- HfMn2 in P63/mmc: r²SCAN atomic volume 15.8 A^3/atom [observed: volume 14.79 Å³/atom (diffraction)]
- BaCaMgP2 in P3m1: r²SCAN net spin moment 0.00 μB/atom
- CdAsP in I212121: r²SCAN, Reuss's bound at 300 K bulk modulus (Reuss bound) at 300 K calculated with r²SCAN 44.3 GPa
- La2Rh5B4 in Fmmm: r²SCAN atomic volume 14.3 A^3/atom [observed: volume 14.17 Å³/atom (diffraction)]